Simulation summary

* tetragonal ZnNaAs in #129, (001) in-plane biaxial strain of +2.25%: PBEsol atomic volume 20.6 Å³ per atom
* rhombohedral PtFe₃Li₃O₈ in #166: PBEsol (remark: not the ground state; doubtful: two programs disagree under PBEsol) near-Fermi-level density of states (DOS, window half-width ≈ 0.4 eV) 0.391 states/eV per atom
* 2H beta-gallium monoselenide, (0001) in-plane biaxial strain of -1.2%: CHGNet 0.3.0+D3(BJ) (machine-learned potential) atomic volume 23.5 Å³ per atom [experiment: unstrained GaSe (P63/mmc): volume = 24.24 Å³/atom (diffraction)]
* orthorhombic MoZr₂HfO₈ in #25: CHGNet 0.3.0 (machine-learned potential) (remark: without LO-TO splitting) maximum zone-center phonon frequency (no LO-TO splitting) 590 1/cm
* orthorhombic Ti₃SrBa₂O₉ in #38, [100] axis strained uniaxially by -2.25%: MACE-MPA-0 (machine-learned potential) strain energy Es 3.959 meV/atom, longitudinal stress in uniaxial tension (+) or compression (−) -4.220 GPa
* NaTl-type CdLi in #227: PET-OMat-S (machine-learned potential) (remark: without LO-TO splitting) maximum zone-center phonon frequency (no LO-TO splitting) 305 1/cm
* rhombohedral AlInO₃ in #160, (101̄0) in-plane biaxial strain of -0.75%: PBEsol atomic volume 11.0 Å³ per atom
* w-boron nitride in #186, under uniaxial strain of +1.5% in the [0001] direction, other dimensions fixed: PBE+D3(BJ) strain energy Es 4.024 meV/atom, longitudinal stress in uniaxial tension (+) or compression (−) 14.88 GPa